Simulation summary

Compound & Space group & System & lab value & Theory & Remark & Result \\
\hline
hexagonal Ag$_{3}$Sn & P$\bar{6}$m2 & - & Ag3Sn (Pmmn): band gap 0 eV (a metal, no gap) & DFT (r2SCAN) & - & calculated band gap 0.00 eV \\
trigonal Na$_{2}$AgI$_{3}$ & P$\bar{3}$m1 & - & - & DFT (LDA) & doubtful: it includes the strain energy of another functional's geometry & energy of formation -1.12 eV/atom \\
Mg3Cd3S5Se & P3m1 & - & - & DFT-PBE & - & elastic constant C13 37.05 GPa; elastic constant C33 82.92 GPa; elastic constant C44 15.86 GPa \\
trigonal Pb$_{4}$HgSnS$_{6}$ & P$\bar{3}$m1 & - & - & DFT (r2SCAN) & doubtful: it includes the strain energy of another functional's geometry & energy of formation -0.53 eV/atom \\
cubic perovskite BaZrO$_{3}$ & - & biaxial ε$_{∥}$ = -1.6%, (110) plane & unstrained BaZrO3 (Pm-3m): volume 14.73 Å³/atom (diffraction) & rigid-ion Morse (force field) & - & volume 14.5 Å³/atom \\
tetragonal YNi$_{2}$B$_{2}$C & I4/mmm & at 9 GPa & YNi2B2C (I4/mmm) at ambient pressure: band gap 0 eV (a metal, no gap) & DFT-PBEsol & - & calculated band gap 0.00 eV \\
orthorhombic Zn$_{4}$SSe$_{2}$Te & Pmm2 & +1% [100] uniaxial strain & - & DFT-PBE & - & mean electron mass 0.11 m_e \\
β-HfNBr & R-3m & - & - & r²SCAN+rVV10 & - & lowest optical phonon at the zone centre (negative if imaginary) 84.12 cm⁻¹ \\
tetragonal Bi$_{2}$MgSnO$_{6}$ & P4/mmm & - & - & MACE-MPA-0 (machine-learned potential) & - & volume 12.9 Å³/atom \\
orthorhombic TaSbO$_{5}$ & Cmmm & at 20 GPa & - & hybrid DFT (HSE06) & - & calculated smallest direct gap 2.643 eV \\
monoclinic Cu$_{4}$In$_{3}$AlO$_{8}$ & P2/m & -1% [001] uniaxial strain & - & DFT (r2SCAN) & - & longest distance from Cu to its first shell of neighbours 1.841 Å; mean transverse strain 0.400 % \\
orthorhombic CoNiCu & Fmm2 & - & - & optB88-vdW & - & density of states within about 0.2 eV of the Fermi level 1.287 states/eV per atom; mean Fermi velocity 2.514 10⁵ m/s; spin polarisation near the Fermi level -72.51 %; largest spin moment on one atom 1.666 μB \\
monoclinic Ti$_{2}$WMoC$_{4}$ & C2/m & +3% equibiaxial strain in (001), other strain components zero & - & DFT (r2SCAN) & - & density of states within about 0.2 eV of the Fermi level 0.326 states/eV per atom; energy relative to the unstrained cell 41.03 meV/atom; mean in-plane stress, positive in tension 20.07 GPa \\
tetragonal NbN & I4$_{1}$md & - & NbN (Fm-3m): volume 10.47 Å³/atom (diffraction) & PET-OMat-S (machine-learned potential) & - & volume 11.1 Å³/atom \\
Au3Cu & Pm-3m & - & - & DFT-PBEsol & - & mean Fermi velocity 8.958 10⁵ m/s \\
monoclinic Pt$_{8}$Ge$_{3}$Si$_{5}$ & Pm & - & - & revTPSS & doubtful: it includes the strain energy of another functional's geometry & energy of formation -0.62 eV/atom \\
cubic ScMg$_{3}$ & Pm$\bar{3}$m & - & - & PET-OMat-S (machine-learned potential) & - & volume 23.0 Å³/atom \\
body-centered cubic Ag & - & - & - & revPBE & doubtful & density of states within about 0.2 eV of the Fermi level 0.285 states/eV per atom \\
trigonal In$_{2}$AlAsSb$_{2}$ & P3m1 & biaxial ε$_{∥}$ = +3%, (0001) plane & - & PET-OMat-S (machine-learned potential) & - & lowest optical phonon at the zone centre (negative if imaginary) 35.57 cm⁻¹ \\
rhombohedral In$_{5}$B$_{2}$P$_{4}$As$_{3}$ & R3m & - & - & PET-OMat-S (machine-learned potential) & - & elastic constant C44 26.87 GPa \\
monoclinic BiSb$_{3}$SeTe$_{5}$ & Cm & biaxial ε$_{∥}$ = +1.6%, (010) plane & - & SevenNet-0+D3(BJ) (machine-learned potential) & - & energy relative to the unstrained cell 2.651 meV/atom; mean in-plane stress, positive in tension 0.817 GPa \\
GeHf2N4 & Pm & - & - & PET-MAD-S 1.6 (machine-learned potential) & without LO-TO splitting & top optical phonon 882 cm-1 \\
monoclinic SnSi$_{2}$ & Cm & - & - & DFT-PBEsol & - & volume 24.3 Å³/atom \\
orthorhombic CoAg & Amm2 & - & - & DFT (LDA) & - & net moment 0.85 μB/atom \\
MnBiInTe$_{4}$ & - & sheet & - & rSCAN & - & net moment 0.71 μB/atom \\
CdZn3Se3Te & Cm & -3.6% uniaxial strain along [010] & - & DFT-PBEsol & - & longest distance from Se to its first shell of neighbours 2.597 Å; mean transverse strain 1.079 % \\
Pb5Zr3Ti2O15 & R3m & -2.4% biaxial strain in the (0001) plane & - & DFT-PBE & - & calculated band gap 2.67 eV \\
Ta3MoVC5 & R3m & +0.5% biaxial strain in the (11-20) plane & - & PET-OMAD-S (machine-learned potential) & - & volume 10.4 Å³/atom \\
geikielite (MgTiO$_{3}$) & - & - & band gap 3.7 eV (298 K) & DFT-PBEsol & - & calculated band gap 3.57 eV \\
KO4Cl & F-43m & - & volume 17.37 Å³/atom (diffraction) & PBE+D3 & - & volume 17.8 Å³/atom \\
cubic Pt$_{3}$Al$_{7}$ & Im$\bar{3}$m & - & - & DFT (r2SCAN) & doubtful & density of states within about 0.4 eV of the Fermi level 0.236 states/eV per atom \\
orthorhombic Si$_{2}$CN$_{4}$ & Aea2 & biaxial ε$_{∥}$ = -1%, (001) plane & - & DFT-PBEsol & doubtful & hole mass (harmonic mean over directions) 1.964 m_e \\